PET-OMat-S (machine-learned potential) gives orthorhombic PdAuIn [Imma, no. 74] (remark: without LO-TO splitting) a top zone-centre optical mode of 203 cm⁻¹. HSE06 predicts that tetragonal ZrMo3Ge2 [I4mm, no. 107] has a D(E) averaged from about 0.2 eV below to about 0.2 eV above EF of 0.242 states/eV per atom. PET-OMAD-S (machine-learned potential) gives MgGa2 [R32] a volume of 18 Å3/atom. When MgGa2 (P63/mmc) is measured, the volume is 19.01 Å³/atom (diffraction). MGGAC predicts that tetragonal LiAgAl2Se4 [I-4, no. 82] has a calculated minimum direct band gap of 3.503 eV. EAM (force field) gives 4H-elemental silver [P63/mmc, no. 194] (-2% biaxial strain in the (0001) plane) (remark: without LO-TO splitting) a top zone-centre optical mode of 170 cm⁻¹. PBEsol predicts that Ta5Pt [C2/m] (+1.5% biaxial strain in the (100) plane, other dimensions held) (remark: without LO-TO splitting) has a top zone-centre optical mode of 177 cm⁻¹. r²SCAN+SOC gives monoclinic Ti2MoGeSi5 [C2, no. 5] a calculated VBM–CBM gap of 0.0 eV. r²SCAN+D3(BJ) predicts that rhombohedral AsSb3Se2Te4 [R3m, no. 160] has a density of 6.202 g/cm^3, a mean distance to the closest neighbouring atom of 2.934 angstrom, a unit-cell edge length a of 4.136 angstrom, a unit cell dimension c of 60.10 angstrom and an As-site bond length averaged over the 6 nearest neighbours of 2.860 angstrom. PBEsol predicts that rhombohedral InAl5N4As2 [R3, no. 146] has a lowest optical-branch frequency at the BZ center (negative for an imaginary mode) of 98.62 cm⁻¹, a direction-averaged optical dielectric constant of 7.200 and a directionally averaged long-wavelength refractive index of 2.683. HSE06 predicts that tetragonal Ti3Sn [I4/mmm, no. 139] has a calculated VBM–CBM gap of 0.0 eV. r2SCAN gives LiIn3 [I4/mmm] a volume of 23 Å3/atom. SCAN+rVV10 predicts that monoclinic Pb2ZnS3 [C2/m, no. 12] has a calculated minimum direct band gap of 1.478 eV. PBEsol predicts that orthorhombic BaAl2Ge2 [Fmmm, no. 69] has a unit-cell edge length a of 6.004 angstrom, a b lattice parameter of 6.008 angstrom, a unit cell dimension c of 12.47 angstrom, a density of 4.968 g/cm^3, a mean distance to the closest neighbouring atom of 2.759 angstrom and an average distance d_avg from Al to the 4 nearest atoms of 2.596 angstrom. PBEsol predicts that tetragonal Y2O2ClBr [P4mm, no. 99] has a B0 of 36 GPa. r2SCAN predicts that orthorhombic Sc2InYN4 [Cmmm, no. 65] has an elastic-constant Debye temperature TD of 653.0 K. r2SCAN predicts that tetragonal Ca3AgIn2 [P4/mmm, no. 123] has a volume of 27 Å3/atom. r2SCAN predicts that orthorhombic Cu2SiS3 [Cmc21, no. 36] has a lowest optical-branch frequency at the BZ center (negative for an imaginary mode) of 68.87 cm⁻¹, a direction-averaged optical dielectric constant of 7.817 and a directionally averaged long-wavelength refractive index of 2.796. SevenNet-l3i5 (machine-learned potential) predicts that rhombohedral RbBiSe2 [R-3m, no. 166] has a formation energy of -0.8 eV atom⁻¹. r²SCAN+SOC predicts that monoclinic RbPbH2 [C2, no. 5] has a calculated VBM–CBM gap of 1.7 eV. PBEsol+D3 predicts that Sr2SnPbSi [Pm] has a volume of 29 Å3/atom. LDA predicts that orthorhombic CSiGe2 [Pmm2, no. 25] has a formation energy of 0.4 eV atom⁻¹. PET-MAD-S 1.6 (machine-learned potential) gives rhombohedral LiLaTe2 [R-3m, no. 166] a single-crystal elastic constant C44 of 11.72 GPa, a Voigt-Reuss-Hill Poisson ratio ν_VRH of 0.280, a polycrystalline longitudinal sound velocity of 3.190 km s⁻¹, an aggregate shear-wave velocity VS of 1.764 km s⁻¹ and an elastic-constant Debye temperature TD of 185.2 K. r2SCAN predicts that GaIn3Sb3As [Pmm2] has a formation energy of -0.2 eV atom⁻¹. LDA gives tetragonal Zn3WN4 [I-42m, no. 121] (remark: doubtful: it includes the strain energy of another functional's geometry) a formation energy of -0.5 eV atom⁻¹.